DFT results

[r2SCAN+rVV10] Ca4PdN3 (space group Amm2): volume per atom = 19.4 Å³/atom
[r2SCAN] CaSc2TlC (space group P4/mmm): volume per atom = 20.8 Å³/atom
[r2SCAN+rVV10] Th2RuSi3 (space group Imm2): volume per atom = 20.4 Å³/atom
[r2SCAN] rubidium indium molybdate (space group P-3): volume per atom = 18.5 Å³/atom; vs experiment: RbInMo2O8 (P-3m1): volume 18.62 Å³/atom (diffraction)